Simulation summary

Formula  Symmetry  expt.  Theory  Result
DyAsTe  Pnma  -  r2SCAN  ⟨V_Bader⟩(Dy) 16.7 Å³; ⟨V_Bader⟩(As) 24.4 Å³; ⟨V_Bader⟩(Te) 34.5 Å³
Pd12GaSb3  P4/mmm  -  r2SCAN  N(EF) 0.46 per eV per atom
RhSeF  P3m1  -  r2SCAN+rVV10 shifted to the HSE06 gap  RI (long-wavelength limit) 2.92; electronic contribution to the dielectric constant 8.51; refractive index at 589 nm 3.28; long-wavelength birefringence 0.732; birefringence Δn at 589 nm 1.003; direct absorption onset at α = 1 μm⁻¹ 2.78 eV
Na₂Mn(SeO₄)₂·2H₂O  P2₁/c  -  r2SCAN+U shifted to the HSE06 gap  refractive index n along [010] at λ = 589 nm 1.67; index of refraction at 589 nm for light polarized 35° from the c-axis 1.67; refractive index at 589 nm in a direction 51° from the a axis 1.69
CrNbF6  P-1  -  r2SCAN+U  antiferromagnetic-to-paramagnetic transition temperature 44 K; MFA critical temperature Tc 67 K; paramagnetic Curie–Weiss temperature 24 K; spin wave (SW) bandwidth WSW 41 meV; max. magnon speed 2.1 km/s; smallest spin wave velocity 0.94 km/s
rock-salt SnAs  Fm3̄m  -  r2SCAN  second-order elastic constant C11 158 GPa; second-order elastic constant C12 29.5 GPa; second-order elastic constant C44 32.4 GPa
AlSiP  R3m  -  r2SCAN  rigidity modulus 55.3 GPa; E-modulus 138 GPa; lateral contraction ratio ν 0.25; ρ 2.32 g/cm^3; B 90.6 GPa; AU 0.21
Ba₂RhCuN  P4/mmm  -  r2SCAN+rVV10  rigidity modulus 29.8 GPa; E-modulus 77.3 GPa; lateral contraction ratio ν 0.30; ρ 6.25 g/cm^3; B 58.7 GPa; AU 2.9
matlockite-type BaIF  P4/nmm  -  r2SCAN shifted to the HSE06 gap + SOC  direct absorption onset at α = 1 μm⁻¹ 5.40 eV; calculated absorption onset energy minus bandgap 0.75 eV; direct absorption onset at α = 10 μm⁻¹ 5.98 eV; α_dir(589 nm) 0.00 per μm; ideal solar cell efficiency η (thickness L = 0.5 μm, direct absorption) 0.0 %
CaAc₂CoO₆  P2₁/c  -  r2SCAN+U  mh* (∥ b) 4.4 m_e; mh* at 25° from [101] 5.2 m_e; mh* at 9° from [101̄] 13 m_e
Ca2LaBi5  I4/mmm  -  r2SCAN+rVV10  nearest-neighbour Bi–Bi distance 3.44 Å; nearest-neighbour bond length d(Ca–Bi) 3.44 Å; nearest-neighbour bond length d(La–Bi) 3.44 Å
Ag₂HgF₄  Imma  -  HSE06  calculated Eg^dir 1.83 eV; calculated energy gap including spin-orbit interaction 1.76 eV; calculated lowest direct energy gap with spin–orbit effects 1.78 eV
RbPbSbO4  P21/m  -  r2SCAN  E_f -1.46 eV/atom
CaHgTi₂O₆  C2/c  -  r2SCAN  atomic volume 14.4 Å^3/atom
KAg₂YF₆  R3  -  r2SCAN  VB1–VB2 splitting 0.00 eV
BaRuSnP  P4/nmm  -  r2SCAN+rVV10  average Bader charge of Ba 1.26 e; average Bader charge of Ru -0.14 e; average Bader charge of Sn -0.46 e; average Bader charge of P -0.66 e
TaMn₄Pt  F4̄3m  -  r2SCAN  ρ 12 g/cm^3
SrRh₃P₃  C2/m  -  r2SCAN  volume-normalised absorption cross-section of a small spherical particle in water over 400–700 nm 19 μm²/μm³; volume-normalised absorption cross-section of a small spherical particle in water over 700–1350 nm 6.0 μm²/μm³
Ba₃In₂Sb₄  C2/m  -  r2SCAN+rVV10  calculated energy gap including spin-orbit interaction 0.00 eV
Hf₅Ge₄  P6₃/mcm  -  r2SCAN  N(EF) with SOC 0.36 per eV per atom
SrRh₆GeSb₃  P6̄m2  -  r2SCAN  second-order elastic constant C11 246 GPa; second-order elastic constant C12 115 GPa; second-order elastic constant C13 122 GPa; second-order elastic constant C33 232 GPa; second-order elastic constant C44 77.4 GPa
CuAl₂O₄  P1  CuAl2O4 (Fd-3m): formation enthalpy -1824 kJ/mol (powder, DSC of the reaction with CO)  r2SCAN+U  E_f -2.60 eV/atom
Rb₂BaHgF₈  P2/m  -  HSE06  maximum absolute local magnetic moment on Hg (atomic-sphere integration) 0.56 μ_B; maximum absolute local magnetic moment on F (atomic-sphere integration) 0.25 μ_B
Sc₃Se  I4̄  -  r2SCAN  main component Vzz of the EFG tensor at Se 2.32 ×10²¹ V/m²; quadrupole asymmetry parameter for selenium 0.59